Computed values

Mg6WTeO12 (R-3) / PBE0@PBE / calculated Eg: 6.03 eV
rhombohedral ordered Ge1.5Si1.5N4 (R-3m, rhombohedral) / PET-OMat-S (machine-learned potential) / frequency of the lowest Γ-point optical mode (negative values denote imaginary frequencies): 144.5 cm⁻¹
monoclinic C2SiN4 (Pm, monoclinic) / DFT (LDA) / mean atomic volume: 7.3 Å^3/atom
trigonal ordered In0.5Al0.5N (P3m1, trigonal), under uniaxial strain of +1.5% in the [0001] direction, other dimensions fixed / DFT-PBEsol / mean nearest-neighbour (NN) spacing: 1.964 Å / d_min(In–first shell): 2.102 Å / maximum first-shell In–neighbour separation r_max: 2.193 Å
In2SbI (P-6m2) / r²SCAN+rVV10 / density of states N(E) averaged over approximately EF ± 0.2 eV: 0.364 states/eV per atom
W3AgS3 (P63/m) / GFN1-xTB (tight binding) / compression modulus: 104 GPa
RhAl3 (Pm-3m), -2% uniaxial strain along [111] / rev-vdW-DF2 / mean atomic volume: 14.4 Å^3/atom
orthorhombic TiTaW (Imma, orthorhombic) / SevenNet-l3i5 (machine-learned potential) (remark: without LO-TO splitting) / highest Γ-point phonon frequency: 299 cm⁻¹
Nb2MoVO8 (Cmm2) / DFT-PBEsol (remark: not the ground state) / ΔHf: -2.43 eV atom⁻¹
CoPd (R-3m), -0.5% uniaxial strain along [0001] / MACE-MPA-0 (machine-learned potential) / energy difference ΔE with respect to the unstrained lattice: 0.329 meV/atom / uniaxial tensile stress (negative in compression): -1.555 GPa
monoclinic WReTe4 (P2_1/m, monoclinic), P = 6 GPa / r²SCAN+rVV10 / density of states N(E) averaged over approximately EF ± 0.4 eV: 0.374 states/eV per atom
MnBiSbS4, sheet / DFT-PBEsol / mean nearest-neighbour (NN) spacing: 2.625 Å / distance between the outermost atomic planes: 9.428 Å / a: 3.838 Å / average distance from the S site to its first coordination shell: 2.675 Å
orthorhombic PbAs2S4 (Pnma, orthorhombic), P = 4 GPa / DFT-PBE / electron band mass: 0.26 m_0
trigonal SrMg2Sb2 (P-3m1, trigonal) / PET-MAD-S 1.6 (machine-learned potential) / elastic tensor component C44: 28.84 GPa
Ga4Al3Sb7 (R3m) / PET-OMat-S (machine-learned potential) / compression modulus: 47 GPa
Ga2NP (P4/mmm) / RPBE / density of states N(E) averaged over approximately EF ± 0.2 eV: 0.397 states/eV per atom / average Fermi velocity: 5.597 10⁵ m/s
beta-tellurium trioxide / HSE06@PBE / calculated Eg: 2.39 eV; vs observed: optical gap 3.1 eV (at an unstated temperature, by diffuse reflectance)
hexagonal SrGa2P2 (P6_3/mmc, hexagonal) / vdW-DF-C09 / ΔHf: -0.72 eV atom⁻¹
monoclinic WMoS2Se2 (Pm, monoclinic), +1% biaxial strain parallel to (001) / rev-vdW-DF2 / mean atomic volume: 19.6 Å^3/atom
monoclinic Sn2GeSi3N8 (Pm, monoclinic), +2.25% biaxial strain parallel to (001) / HSE06@PBE / calculated Eg: 3.22 eV
zinc-blende InAs (F-43m), +2% uniaxial strain along [111] / DFT-PBE / mean atomic volume: 30.2 Å^3/atom; vs observed: unstrained InAs (F-43m): volume 27.79 Å³/atom (diffraction)
ZrSi6C5Ge2 (R3m) / PET-OMAD-S (machine-learned potential) / mean atomic volume: 13.7 Å^3/atom
orthorhombic InGa2AlSb4 (Pmm2, orthorhombic), -2.4% (001) biaxial strain, out-of-plane dimension fixed / DFT (LDA) / energy difference ΔE with respect to the unstrained lattice: 13.64 meV/atom / mean biaxial stress (tension positive): -3.243 GPa
hexagonal antimony (Sb) (P6_3/mmc, hexagonal) / DFT-r2SCAN / density: 6.790 g/cm³ / mean nearest-neighbour (NN) spacing: 3.124 Å / a: 4.124 Å / lattice parameter c: 4.043 Å / minimum distance from Sb to any other atom: 3.124 Å; vs observed: a = 3.33, c = 5.23 Å (diffraction); Sb (alpha (grey), rhombohedral, R-3m): density 6.68 g/cm³ (298 K)
rhombohedral Ge4S4SeTe3 (R3m, rhombohedral) / PET-MAD-S 1.6 (machine-learned potential) / mean atomic volume: 24.2 Å^3/atom
B1 scandium monosulfide / PET-OMat-S (machine-learned potential) / mean atomic volume: 17.8 Å^3/atom; vs observed: volume 17.23 Å³/atom (diffraction)
orthorhombic ZnHf2O5 (Cmcm, orthorhombic) / DFT-PBE / calculated minimum direct band gap: 4.128 eV
EuTlSSe (R3m), on the lattice of YbTlSSe / DFT-PBE / average Fermi velocity: 1.837 10⁵ m/s / maximum local spin moment: 6.293 μ_B
trigonal cadmium germanium nitride (CdGeN2) (P3m1, trigonal), P = 3 GPa / DFT-PBE (remark: doubtful) / average distance from the Ge site to its first coordination shell: 1.761 Å
ZrSSe, two-dimensional structure / HSEsol / E_vac − E_VBM: 6.37 eV
tetragonal LaGe2TaO8 (I-4m2, tetragonal) / PBEsol+U / calculated Eg: 3.02 eV
TaSi3C4 (P3m1) / DFT-r2SCAN / mean atomic volume: 11.3 Å^3/atom